When Pt$_{3}$AuZn$_{4}$ (P4/mmm, no. 123) is calculated with WC, the density of states within about 0.2 eV of the Fermi level is 0.247 states/eV per atom. We ran GGA-PBEsol on MgBeSbH (P3m1) and found that its bulk modulus is 59 GPa. When 2H-WSe$_{2}$ (under +4.5% shear between [11$\bar{2}$0] and [0001]) is calculated with PET-OMat-S+D3(BJ) (machine-learned potential), the energy relative to the unstrained cell is 1.904 meV/atom and the shear stress is 0.607 GPa. When CsAgHfF6 (P312) (+6.75% shear strain between [1-100] and [11-20]) is calculated with HSE06 hybrid DFT, the calculated band gap is 5.44 eV. We ran HSE06 hybrid DFT on Be$_{3}$ZnSe$_{4}$ (P$\bar{4}$3m, no. 215) (under biaxial strain of +1% in the (110) plane) and found that its calculated band gap is 3.53 eV. When MgSnN$_{2}$ (I$\bar{4}$2d, no. 122) is calculated with r2SCAN meta-GGA (remark: doubtful: two programs disagree under PBEsol), the hole mass (harmonic mean over directions) is 0.429 m_e. When Mg$_{2}$ZrPd (P4/mmm, no. 123) is calculated with GGA-PBEsol, the formation energy is -0.28 eV/atom. We ran PBE0 on ordered ZnS$_{0.5}$Se$_{0.5}$ (P3m1, no. 156) (+1.5% [0001] uniaxial strain) and found that its calculated band gap is 3.23 eV. We ran HSE06 hybrid DFT on Pb$_{3}$SnTe$_{4}$ (R$\bar{3}$m, no. 166) and found that its calculated band gap is 0.92 eV. We ran r2SCAN meta-GGA on CsLuGaF$_{7}$ (Amm2, no. 38) and found that its density is 5.651 g/cm³, its mean distance to the nearest neighbour is 2.116 Å, its lattice constant a is 4.148 Å, its lattice constant b is 6.535 Å, its lattice constant c is 11.07 Å and its mean distance from the Ga site to its 7 nearest neighbours is 2.027 Å. When ordered AlAs$_{0.8}$Sb$_{0.2}$ (I$\bar{4}$m2, no. 119) (uniaxial strain ∥ [001]: +1%, transverse dimensions constant) is calculated with HSE06 hybrid DFT, the calculated smallest direct gap is 1.859 eV. When La2PtSe (R-3m) is calculated with DFT-LDA, the volume is 26.8 Å³/atom. When ordered AlP$_{0.8}$Sb$_{0.2}$ (I$\bar{4}$m2, no. 119) is calculated with evGW0@r²SCAN, the calculated band gap is 1.61 eV. When ZrTiSi2O8 (Immm) is calculated with GGA-PBEsol, the lowest optical phonon at the zone centre (negative if imaginary) is 35.89 cm⁻¹, the mean lattice thermal conductivity at 300 K is 7.928 W/(m K) and the mean lattice thermal conductivity at 300 K with a single isotope of each element is 7.975 W/(m K). When CsIrS₂ (R3̄m) is calculated with WC, the volume is 21.7 Å³/atom. When Sr2GaPO6 (Fm-3m) is calculated with r²SCAN+rVV10, the calculated smallest direct gap is 1.722 eV. We ran HISS on CsPbBiBr$_{6}$ (P312, no. 149) and found that its calculated smallest direct gap is 4.266 eV. When CaSnF6 (P312) is calculated with DFT-LDA (remark: without LO-TO splitting), the highest zone-center phonon is 597 cm-1. When 3R-MoSe2 (R3m) (-3% uniaxial strain along [11-20], other dimensions held) is calculated with GFN1-xTB (tight binding) (remark: doubtful: it relaxed to a cell whose proportions differ from the given one's by over 8%), the calculated band gap is 1.10 eV. Experiment gives MoSe2 (R3m) an optical gap of 1.54 eV (nanostructure, 1 layer, photoluminescence). When ordered Ca$_{2}$SiSe$_{0.5}$S$_{3.5}$ (Pm, no. 6) is calculated with r2SCAN meta-GGA, the mean electronic relative permittivity is 4.736 and the long-wavelength refractive index (mean over directions) is 2.176. We ran HSE06 hybrid DFT on SrSnSSe (P4/mmm, no. 123) and found that its calculated smallest direct gap is 0.393 eV. We ran GGA-PBEsol on Cu9SnRh2 (Immm) and found that its volume is 12.5 Å³/atom. When PtS$_{2}$ (Fd$\bar{3}$m, no. 227) is calculated with HSE06 hybrid DFT, the calculated band gap is 2.12 eV. As measured, PtS2 (P-3m1) has a band gap of 0.95 eV (layer-type structure). When Y2LuAlO6 (R-3) (-2% biaxial strain in the (10-10) plane) is calculated with r2SCAN meta-GGA, the lowest optical phonon at the zone centre (negative if imaginary) is 135.0 cm⁻¹, the mean electronic relative permittivity is 4.037 and the long-wavelength refractive index (mean over directions) is 2.009. When ordered ZnSiPSb$_{0.5}$As$_{0.5}$ (C2, no. 5) is calculated with vdW-DF-cx (remark: doubtful: it includes the strain energy of another functional's geometry), the energy of mixing from ZnSiPAs and ZnSiPSb in the I212121 structure is 3.487 meV/atom. When BaSrHf3O8 (Cm) is calculated with GGA-PBEsol, the shear modulus (Hill average) is 45.53 GPa, the Young's modulus (Hill average) is 120.4 GPa, the Poisson's ratio (Hill average) is 0.322, the longitudinal speed of sound in a polycrystal is 4.871 km/s and the transverse speed of sound in a polycrystal is 2.495 km/s. We ran GGA-PBEsol on chalcopyrite BeSiN$_{2}$ and found that its formation energy is -1.34 eV/atom. When SrRu$_{2}$O$_{6}$ (P$\bar{3}$1m, no. 162) is calculated with SevenNet-l3i5 (machine-learned potential), the volume is 14.1 Å³/atom. When LaAuSb$_{2}$ (P4/nmm, no. 129) is calculated with r2SCAN meta-GGA, the density is 9.071 g/cm³, the mean distance to the nearest neighbour is 3.034 Å, the lattice constant a is 4.448 Å, the lattice constant c is 10.72 Å and the mean distance from the Au site to its 4 nearest neighbours is 2.855 Å. Experiment gives LaAuSb2 (P4/nmm) a = 4.434, c = 10.472 Å (tetragonal ZrCuSi2 type, powder XRD). We ran GAM on Zn$_{2}$GeO$_{4}$ (I$\bar{4}$2m, no. 121) (remark: doubtful: it includes the strain energy of another functional's geometry) and found that its formation energy is -1.41 eV/atom. When CoPt$_{2}$ (Immm, no. 71) (using the RhPt$_{2}$ cell parameters) is calculated with PBEsol+DMFT, the largest lasting moment of a d shell in the paramagnet is 1.603 μB, the largest instantaneous moment of a d shell is 1.931 μB and the mass enhancement of the quasiparticles is 2.912. When Li₂NaInCl₆ (No. 146) (same cell size and shape as Li₂AgInCl₆) is calculated with HSE06 hybrid DFT, the calculated smallest direct gap is 5.167 eV.